First-principles data

When SnGeS3 in P21/c is calculated with optB88-vdW, the unit-cell parameter a is 7.319 Å, the b is 10.204 Å, the lattice parameter c is 6.934 Å and the lattice angle β is 105.17 deg. Experimentally, it has b = 10.22, c = 6.873 Å (on the paper's own axes). When hexagonal Laves phase Fe2Ta is calculated with revPBE+D3, the unit-cell parameter a is 4.710 Å and the lattice parameter c is 7.766 Å. In the lab, Fe2Ta (P63/mmc) shows a = 4.8, c = 7.84 Å (MgZn2 type (C14)).